Ca3Mg5Si4 (Pm) was studied in r2SCAN, where its calculated density equals 2.24 g/cm3, its energy relative to competing phases equals 25 meV per atom, its cohesive energy per atom equals 3.20 eV/atom and its total DOS at the Fermi energy equals 0.05 per eV per atom. Within HSE06, LuAuTe₂ (C2/m) is found to have a calculated energy gap of 1.37 eV. Within r2SCAN+D4, NCl₃ (Cmc2₁) is found to have a magnetic moment per atom of 0.00 μB per atom. Within HSE06, Al2Hf5S12 (P-3m1) is found to have a calculated energy gap of 1.47 eV. PO₂ (Cm) was studied in r2SCAN, where its E_f equals -1.94 eV/atom. SrLaVO₄ (C2) was studied in r2SCAN+U, where its site magnetic moment (max.) equals 1.43 μB, its magnetic polarization J equals 0.00 T and its magnetic energy difference ΔE = E_other − EFM (lowest-energy other order) equals -17 meV per magnetic atom. Within PBE, GaAlP₂ (I4̄2d) is found to have an E_f of -0.53 eV/atom. Tc₃Rh (Pmm2) was studied in r2SCAN, where its G equals 164 GPa and its tensile modulus equals 420 GPa. KNaSO₄ (Cc) was studied in r2SCAN, where its calculated density equals 2.61 g/cm3, its energy relative to competing phases equals 25 meV per atom and its cohesive energy per atom equals 4.31 eV/atom. Within PBE, CaRu₂Ge₂ (Fddd) is found to have a calculated density of 6.49 g/cm3, an energy relative to competing phases of 33 meV per atom, a cohesive energy per atom of 5.04 eV/atom and a total DOS at the Fermi energy of 0.22 per eV per atom. NaAu (Fd3̄m) was studied in PBE, where its volume equals 20.6 Å3/atom. Cs3NaTe (Pnma) (no spin) was studied in PBE, where its volume equals 78.8 Å3/atom. PtRh₂O₄ (I4₁/amd) was studied in r2SCAN, where its E_f equals -0.52 eV/atom. CsAg₂As (P4/nmm) was studied in r2SCAN, where its volume equals 31.6 Å3/atom. Experiment gives VO (Fm-3m) a volume of 8.57 Å³/atom (diffraction). VO (Pm-3m) was studied in PBE, where its volume equals 10.0 Å3/atom. Within PBE, CaMnSn (P4/nmm) is found to have a site magnetic moment (max.) of 3.66 μB, a magnetic polarization J of 0.00 T, an absolute spin polarisation at the Fermi level of 0.0 % and a magnetic energy difference ΔE = E_other − EFM (lowest-energy other order) of -222 meV per magnetic atom.